Computed values

## Pt2CrV (P4/mmm)
r2SCAN meta-GGA results
calculated band gap: 0.0 eV

## ZnCuRhY3Mg3 (P-6)
DFT-LDA results
DOS within ~0.4 eV of E_F: 0.776 states/eV per atom

## Al2TaO4 (Imma), on the lattice of TaGa2O4
DFT (PBEsol) results
DOS within ~0.4 eV of E_F: 0.518 states/eV per atom

## Ta2CaK2O7 (I4/mmm)
DFT-LDA results
calculated band gap: 2.0 eV

## Cu3Sr2O5 (Immm), -1.5% biaxial strain in the (001) plane
r2SCAN meta-GGA results
volume: 12 Å³ per atom

## AlCo4Ti5 (P4/mmm)
DFT (PBEsol) results
net spin moment: 0.2 μ_B/atom

## Co4TiGe3 (I4/mmm), at 9 GPa
DFT (PBEsol) results
a-axis lattice constant: 4.029 Å
cell length c: 11.23 Å
ρ_calc: 9.136 g/cc
average nearest-neighbour interatomic distance: 2.428 Å
average distance from the Ge site to its 14 nearest neighbors: 2.618 Å

## TiHf2SiO8 (P2/m), at 3 GPa
rev-vdW-DF2 results
remark: doubtful
electron effective mass m*: 1.33 m0

## Cd4Mg2Se2S3Te (Cm), +1.8% shear strain between [100] and [010]
GW (G0W0@r2SCAN) results
calculated band gap: 2.2 eV

## GaNiSe2 (Pmn21)
r2SCAN meta-GGA results
ρ_calc: 5.682 g/cc
average nearest-neighbour interatomic distance: 2.333 Å

## Co6Hf2B (Fm-3m), -0.75% biaxial strain in the (001) plane
DFT (PBEsol) results
ρ_calc: 11.79 g/cc
average nearest-neighbour interatomic distance: 2.084 Å
minimum first-shell distance around B: 1.931 Å
maximum distance from B to its first-shell neighbors: 1.945 Å
out-of-plane strain ε_⊥ for the (001) orientation: 0.701 %

## MgZnSi2O6 (P3m1)
DFT-LDA results
remark: doubtful: it includes the strain energy of another functional's geometry
E_f: -2.3 eV per atom

## B2 CoFe (Pm-3m), +4.5% biaxial strain in the (110) plane
DFT (PBEsol) results
net spin moment: 2.3 μ_B/atom
observed: unstrained Fe0.5Co0.5 (Pm-3m): saturation moment per atom 2.42 μB (magnetization)

## Hg3S2Te (Cc), Cc order
AM05 results
remark: doubtful: it includes the strain energy of another functional's geometry
energy relative to the ordered Imm2 structure: -0.910 meV/atom

## LiNbO3-type TaLiO3, +2% uniaxial strain along [1-100]
TASK results
remark: doubtful
m_h* (harmonic average over directions): 2.309 m0

## Cu4Nb (I4/m)
PET-OMat-S (machine-learned potential) results
second-order elastic constant C11: 189.3 GPa
second-order elastic constant C12: 129.1 GPa
second-order elastic constant C13: 121.3 GPa
second-order elastic constant C33: 194.3 GPa
second-order elastic constant C44: 34.70 GPa

## CoAuNa2O4 (Pm), -1% biaxial strain in the (100) plane
CHGNet 0.3.0 (machine-learned potential) results
E(ε) − E(0): 0.615 meV/atom
average in-plane stress (tensile positive): -0.668 GPa

## Mg2KAlTe4 (I-42m)
GW (G0W0@r2SCAN) results
calculated E_g (direct): 3.259 eV

## orthorhombic BaSi2 (Pnma)
MACE-MPA-0+D3(BJ) (machine-learned potential) results
volume: 28 Å³ per atom
observed: volume 29.03 Å³/atom (diffraction)

## Li2Na2Rb3CsTe4 (Fmm2)
SCAN results
remark: doubtful: it includes the strain energy of another functional's geometry
E_f: -1.2 eV per atom

## Pt2Sn3Te10 (P-3m1)
r2SCAN+D3(BJ) results
ρ_calc: 7.726 g/cc
average nearest-neighbour interatomic distance: 2.853 Å
a-axis lattice constant: 4.101 Å
cell length c: 29.84 Å
average distance from the Te site to its 3 nearest neighbors: 2.856 Å

## Pt2Nb (Fd-3m)
DFT (PBEsol) results
volume: 16 Å³ per atom
observed: Pt2Nb (Immm): volume 15.60 Å³/atom (diffraction)

## Mn4CrSi3 (I4/mcm)
DFT (PBEsol) results
volume: 11 Å³ per atom

## CoCsS2 (R3m), on the lattice of CsIrS2
MVS results
m_h* (harmonic average over directions): 2.775 m0